Simulation summary

- LiV<sub>4</sub>O<sub>10</sub> [P1, triclinic]: r2SCAN+U shifted to the HSE06 gap n(0) 2.05, optical dielectric constant 4.19, n(589 nm) 2.25, birefringence Δn at long wavelengths 0.191, birefringence at 589 nm 0.444, lowest photon energy with direct absorption coefficient α<sub>dir</sub> ≥ 1 μm⁻¹ 2.19 eV
- Sc2MgGe2 [P4/mbm]: r2SCAN E<sub>f</sub> -0.8 eV/atom
- C<sub>2</sub>H<sub>4</sub>N<sub>3</sub>O<sub>4</sub>PZn [Pca2<sub>1</sub>, orthorhombic]: r2SCAN+rVV10 44 component of the elastic stiffness tensor in Voigt notation 15.8 GPa, 55 component of the elastic stiffness tensor in Voigt notation 17.9 GPa, 66 component of the elastic stiffness tensor in Voigt notation 5.9 GPa
- AgIrF<sub>7</sub> [Pnma, orthorhombic]: r2SCAN E(VB) − E(VB−1) in the spin channel of the valence-band maximum 0.00 eV
- La<sub>2</sub>SnSe<sub>5</sub> [Pbam, orthorhombic]: r2SCAN+rVV10 interband part of Im ε(ω) at a photon energy of 0.5 eV 4.5, interband part of Im ε(ω) at a photon energy of 0.75 eV 5.8, interband part of Im ε(ω) at a photon energy of 1 eV 7.8, interband part of Im ε(ω) at a photon energy of 1.25 eV 5.0, interband part of Im ε(ω) at a photon energy of 1.5 eV 4.4, interband part of Im ε(ω) at a photon energy of 2 eV 5.8
- SrGa2UBr8 [P2/m]: r2SCAN+U shifted to the HSE06 gap calculated optical absorption onset relative to E<sub>g</sub> 0.12 eV, lowest photon energy with direct absorption coefficient α<sub>dir</sub> ≥ 10 μm⁻¹ 4.44 eV, coefficient of direct absorption for 589 nm light 0.00 per μm, ideal PCE at 0.5 μm absorber thickness (direct transitions only) 16.7 %
- CaMgIr [Pnma, orthorhombic]: r2SCAN bare plasma frequency ω<sub>pl</sub> 3.17 eV, r.m.s. Fermi speed 4.18 ×10⁵ m/s, ρ·λ 22.5 ×10⁻¹⁶ Ω m², minimum unscreened plasma frequency 3.09 eV, ħω_p (max) 3.26 eV, resistivity–mean free path product along the best axis 21.3 ×10⁻¹⁶ Ω m²
- C<sub>12</sub>H<sub>14</sub>CdI<sub>2</sub>N<sub>2</sub> [C2/c, monoclinic]: r2SCAN+rVV10 hole effective mass along b 1.7 mₑ, hole effective mass at 20° from [10−1] 14 mₑ, hole effective mass at 17° from [101] 28 mₑ
- SrScAu2Ga2 [P-3m1]: r2SCAN average atomic basin volume of strontium from Bader analysis 20.1 Å3, average atomic basin volume of scandium from Bader analysis 11.1 Å3, average atomic basin volume of gold from Bader analysis 29.6 Å3, average atomic basin volume of gallium from Bader analysis 19.7 Å3
- AgTiO<sub>3</sub> [P-1, triclinic]: r2SCAN electron DOS mass m<sub>de</sub> 7.1 mₑ, effective density of states in the conduction band at room temperature 4.7e+20 cm^-3, energy offset of the next same-spin conduction band 0.00 eV, hole eff. mass 6.7 mₑ, density of states effective mass of holes 8.5 mₑ, 300 K effective density of valence-band states N<sub>V</sub> 6.2e+20 cm^-3
- Rh<sub>4</sub>Cu<sub>15</sub>Au [P4/mmm, tetragonal]: r2SCAN worst-axis ρ<sub>0λ</sub> 13.2 ×10⁻¹⁶ Ω m²
- Co<sub>2</sub>AsTe [P-6m2, hexagonal]: r2SCAN EFG tensor eigenvalue V<sub>zz</sub> for Co 1.49 ×10²¹ V/m², η of the EFG at Co 0.00, magnitude of the Co quadrupole coupling constant 15.2 MHz, highest zero-field quadrupole resonance frequency of the Co nuclei 3.25 MHz, EFG tensor eigenvalue V<sub>zz</sub> for As 9.34 ×10²¹ V/m², η of the EFG at As 0.00
- K2AgEuCl6 [R-3m]: r2SCAN+rVV10 number of electrons in occupied 3p states per K atom 6.0, occupied K 3p band centre relative to E<sub>F</sub> -13.20 eV, number of electrons in occupied 4d states per Ag atom 9.8, occupied Ag 4d band centre relative to E<sub>F</sub> -2.27 eV, number of electrons in occupied 5d states per Eu atom 1.7, number of electrons in occupied 4f states per Eu atom 6.4
- Y<sub>2</sub>CuAs<sub>2</sub> [P6<sub>3</sub>/mmc, hexagonal]: r2SCAN ε<sub>1</sub> at 633 nm 4.9, optical dielectric constant (imaginary part, 633 nm) 18
- Sr3MoN4 [Pmn21]: r2SCAN shifted to the HSE06 gap n(0) 2.26, optical dielectric constant 5.13, n(589 nm) 2.38, birefringence Δn at long wavelengths 0.046, birefringence at 589 nm 0.058, V-number 14
- CsTlAg2Br6 [R3]: r2SCAN+rVV10 V/N 31 A^3/atom
- Tl<sub>4</sub>MgNi<sub>4</sub>O<sub>12</sub> [P1, triclinic]: r2SCAN+U average atomic basin volume of thallium from Bader analysis 15.7 Å3, average atomic basin volume of magnesium from Bader analysis 4.7 Å3, average atomic basin volume of nickel from Bader analysis 9.0 Å3, average atomic basin volume of oxygen from Bader analysis 11.9 Å3
- Ag<sub>7</sub>CoF<sub>12</sub> [P-1, triclinic]: HSE06 calculated smallest direct gap 0.96 eV
- NiRhIr [C2/m]: r2SCAN closest Rh–Rh contact distance 2.55 Å, NN Ni–Ir separation 2.59 Å
- Bi<sub>2</sub>Ge<sub>3</sub>O<sub>9</sub> [P6<sub>3</sub>/m, hexagonal]: HSE06 calculated band gap 4.5 eV
- Rb2MnTeO6 [P-31c]: r2SCAN+U Weiss temperature -5.9 K
- Mn<sub>2</sub>Br<sub>3</sub>F [C2/m, monoclinic]: r2SCAN+U+rVV10 electron effective mass 2.20 mₑ
- KGaHfCl<sub>6</sub> [P-31c, trigonal]: r2SCAN+rVV10 in-plane electron effective mass m*<sub>ab</sub> 1.7 mₑ, electron effective mass along c 1.2 mₑ
- Na<sub>3</sub>Cr<sub>2</sub>ZrS<sub>6</sub> [C2/m, monoclinic]: r2SCAN E<sub>f</sub> -1.4 eV/atom
- La<sub>4</sub>NiCl<sub>5</sub> [Immm, orthorhombic]: r2SCAN+rVV10 V/N 27 A^3/atom
- FeHfSbO<sub>6</sub> [P4<sub>2</sub>nm, tetragonal]: r2SCAN+U ⟨μ<sub>spin</sub>(Fe)⟩ including induced moments 5 Bohr magnetons
- C<sub>6</sub>H<sub>4</sub>CuN<sub>6</sub>O<sub>2</sub> [P2<sub>1</sub>/m, monoclinic]: r2SCAN+rVV10 V/N 11 A^3/atom; vs measured: volume 11.82 Å³/atom (120 K, diffraction)
- HoMn6Ge6 [P6/mmm]: r2SCAN 11 component of the elastic stiffness tensor in Voigt notation 268 GPa, 12 component of the elastic stiffness tensor in Voigt notation 65.1 GPa, 13 component of the elastic stiffness tensor in Voigt notation 57.2 GPa, 33 component of the elastic stiffness tensor in Voigt notation 321 GPa, 44 component of the elastic stiffness tensor in Voigt notation 84.3 GPa
- NaInGa2Br8 [P-3]: r2SCAN+rVV10 shifted to the HSE06 gap ordinary-ray index of refraction at a wavelength of 589 nm 1.96, refractive index along the c axis at 589 nm 1.94
- CaLa<sub>2</sub>FeO<sub>6</sub> [P-1, triclinic]: r2SCAN+U E(VB) − E(VB−1) in the spin channel of the valence-band maximum 0.45 eV
- Fe<sub>2</sub>Ni<sub>5</sub>Ir [Pbam, orthorhombic]: r2SCAN local magnetic moment on Fe 3.20 Bohr magnetons, local magnetic moment on Ir 0.61 Bohr magnetons
- CsRb<sub>2</sub>IrF<sub>6</sub> [Pmmn, orthorhombic]: r2SCAN NN Ir–F separation 2.01 Å, NN Rb–F separation 2.74 Å, NN Cs–F separation 2.86 Å